First-principles data

Zr3N (P6_322), keeping the Zr3C lattice
functional: DFT-PBEsol
calculated VBM–CBM gap: 0.00 eV

AlB3N4 (Pmm2)
functional: DFT (LDA)
calculated VBM–CBM gap: 2.46 eV

alarsite (aluminium arsenate), (0001) plane strained biaxially by +1%
functional: HSE03
calculated VBM–CBM gap: 5.40 eV

B2NP (P3m1), (11-20) plane strained biaxially by -1%
functional: GFN1-xTB (tight binding)
calculated VBM–CBM gap: 1.17 eV

18H-SiC (P3m1)
functional: DFT-PBEsol
calculated VBM–CBM gap: 1.88 eV
experimental value: SiC (4H, P63mc): band gap = 3.23 eV (300 K)

GeSi2 (Cm), uniaxial strain ε = -2% along [010]
functional: DFT (LDA)
calculated VBM–CBM gap: 0.22 eV

In3P2As (Pmm2), +1% biaxial strain in the (001) plane
functional: DFT-PBEsol
remark: doubtful: the gap is so narrow that the bands may be crossed or inverted
calculated VBM–CBM gap: 0.13 eV

InScN2 (P4/mmm)
functional: HSE03
calculated VBM–CBM gap: 1.47 eV

FePd3 (P4/mmm)
functional: DFT-PBE
remark: not the ground state
calculated VBM–CBM gap: 0.00 eV
experimental value: FePd3 (Pm-3m): band gap = 0 eV (a metal, no gap)

ordered MoTa0.5Nb0.5O4 (Cmm2)
functional: DFT (LDA)
calculated VBM–CBM gap: 0.00 eV

LiCuS2 (Pnnm), -4.5% biaxial strain parallel to (010), zero out-of-plane strain
functional: DFT-r2SCAN
calculated VBM–CBM gap: 0.46 eV

WMo2Al (Ama2), uniaxial strain ε = -2.4% along [001]
functional: DFT-PBEsol
calculated VBM–CBM gap: 0.00 eV

InAl7N8 (P3m1), +2% biaxial strain in the (10-10) plane
functional: HSE06@PBE
calculated VBM–CBM gap: 2.33 eV

BaCaAl7Ga (P2), +2% biaxial strain in the (010) plane
functional: optB88-vdW
calculated VBM–CBM gap: 0.00 eV

GaBNP (P3m1)
functional: HSE06@PBE
calculated VBM–CBM gap: 1.37 eV

breithauptite (nickel antimonide), (0001) plane strained biaxially by +2%
functional: PBEsol+SOC
calculated VBM–CBM gap: 0.00 eV

PbSnP2 (R3m)
functional: HSE06@PBE
calculated VBM–CBM gap: 0.88 eV

GeSSe, atomically thin sheet, uniaxially strained in-plane by -2.4%, normal to a shortest lattice vector
functional: DFT-r2SCAN
remark: doubtful: so small a gap may close between the k-points
calculated VBM–CBM gap: 0.08 eV

HfSiCSn (P3m1)
functional: rSCAN
calculated VBM–CBM gap: 0.00 eV

tritellurium dichloride (P2_1/c)
functional: HSE06@PBE
calculated VBM–CBM gap: 1.86 eV
experimental value: band gap = 1.52 eV

ordered HgSe0.25Te0.75 (P-43m), uniaxial strain ε = -2.4% along [111]
functional: PBE0
remark: doubtful: the step to a band edge, which was taken from another method's bands, may not hold here
calculated VBM–CBM gap: 0.80 eV

NbGeSb (P4/nmm)
functional: DFT-PBE
calculated VBM–CBM gap: 0.00 eV

half-Heusler YNiBi, (001) plane strained biaxially by -1.5%
functional: DFT-HSE06
calculated VBM–CBM gap: 0.28 eV

calcium telluride (P6_3/mmc)
functional: HSE06@PBE
calculated VBM–CBM gap: 2.84 eV
experimental value: CaTe (Fm-3m): optical gap = 4.1 eV